C9H7N7 (Pc): theory against experiment

### Volume
| source | value | notes |
|---|---|---|
| r2SCAN+rVV10 | 9.33 Å³/atom | calculated |
| lab | 9.86 Å³/atom | 153 K, diffraction |